Simulation summary

Ta3Pt4 [I4/mmm, #139]
functional: PBEsol
density of states within about 0.2 eV of the Fermi energy: 0.482 states/eV per atom
Hill-averaged shear modulus GH: 85.06 GPa
polycrystalline Young's modulus (Hill): 230.4 GPa
elastic modulus C11: 317.6 GPa
elastic modulus C12: 278.4 GPa
elastic modulus C13: 190.0 GPa

MgCdZn3O5 [Cm, #8], neutral cadmium antisite on the zinc site (site 3 of 3), 30-atom simulation cell, with respect to the elemental phases
functional: HSE06
remark: doubtful: it includes the strain energy of another functional's geometry
formation energy: 1.29 eV

HfTiMoNi, (110) film, about 9 Å thick, with Pt for the outermost Ni
functional: HSE06
density of states within about 0.2 eV of the Fermi energy: 0.538 states/eV per atom

Ru4Ir4Co [I4/mmm], (110) surface, 11.3 Å film
functional: vdW-DF2
E_vac − EF: 5.56 eV

RbEuS2O8 [C2/c, #15], neutral sulfur vacancy, 48-atom simulation cell, with respect to the elemental phases
functional: r2SCAN
formation energy: 10.17 eV

KMoPO5Cl [P4/nmm], (100) surface, 9.7 Å film
functional: HISS
maximum spin magnetic moment on a single atom: 0.510 μB

TiIrGe [Pnma, #62]
functional: HSE06
density of states within about 0.4 eV of the Fermi energy: 0.509 states/eV per atom

thortveitite-type calcium pyroarsenate, arsenic-site germanium, 1/6 substitution
functional: WC
net spin magnetization integrated over the cell: 1 μB
maximum spin magnetic moment on a single atom: 0.628 μB

CsRbV2N4 [F-43m, #216]
functional: MACE-MPA-0 (machine-learned potential)
K0: 107 GPa

Sc3C [R-3m, #166]
functional: optB88-vdW
remark: doubtful: it includes the strain energy of another functional's geometry
formation energy from the elements: -0.38 eV/atom

(101)-oriented Hf2PdH2 surface [I4/mmm, #139], film 6.1 angstroms in thickness
functional: r2SCAN+SOC
E_vac − EF: 3.46 eV

SrYAgSTe2 [Cmcm, #63], neutral yttrium vacancy, 36-atom simulation cell, with respect to the elemental phases
functional: r2SCAN+D3(BJ)-ATM
remark: doubtful: the cell, or its vacuum, may be too small for this result
formation energy: 6.61 eV

Cd6SSe4Te [C2, #5]
functional: LDA
calculated Eg (direct): 0.294 eV

Ag2Zn3Al2 [C2/m, #12], aluminum-site cadmium, 1/8 substitution
functional: r2SCAN
density of states within about 0.4 eV of the Fermi energy: 0.300 states/eV per atom

TaNbCu3Al3 [P4mm, #99], neutral copper vacancy (next to 4 Al, 4 Cu and 4 Nb), 32-atom simulation cell, with respect to the elemental phases
functional: MACE-MPA-0 (machine-learned potential)
formation energy: 1.33 eV

BaAl2S4 [I422], (100) surface, 11.5 Å film
functional: BEEF-vdW
VBM depth below vacuum: 6.41 eV

NaHf2N3 [P-3m1], K substituting for Na, 1 in 4
functional: vdW-DF3-opt2
calculated largest Eg near the Fermi energy: 1.916 eV
calculated E_LUMO − E_HOMO: 1.916 eV

Ca2Mg10Al3Ga [C2, #5]
functional: r2SCAN
remark: doubtful: it relaxed to a cell whose proportions differ from the given one's by over 8%
density of states within about 0.4 eV of the Fermi energy: 0.350 states/eV per atom
CaMg5Ga2–CaMg5Al2 mixing energy (Immm endmembers as reference): 7.025 meV per atom

wolframite-type NiMoO4 [P2/c]
functional: TM
remark: not the ground state
maximum spin magnetic moment on a single atom: 1.586 μB
experimental value: NiMoO4 (C2/m): ordered moment = 1.62 μB (for Ni, 1.5 K, neutron powder diffraction)

Na2SrSnCl6 [R3, #146], neutral chlorine vacancy (site 1 of 2), periodic cell with 30 atoms
functional: OFR2
calculated largest Eg near the Fermi energy: 2.175 eV
calculated E_LUMO − E_HOMO: 1.024 eV

Ag2Cu3 [P42/m], neutral Ag-on-Cu antisite (next to 6 Ag and 6 Cu), 30-atom cell, Ag-rich
functional: PBEsol
formation energy: 0.25 eV

YbPdBi [F-43m, #216], neutral ytterbium antisite on the bismuth site, periodic cell with 24 atoms
functional: MS-PBEl
density of states within about 0.4 eV of the Fermi energy: 0.601 states/eV per atom

lithium orthoniobate [I4/mmm, #139]
functional: optB88-vdW
calculated Eg (direct): 1.261 eV

Cs3Ag2Cl3Br2 [I4/mmm, #139]
functional: PBEsol
directional harmonic mean hole mass ⟨1/mh*⟩⁻¹: 0.892 mₑ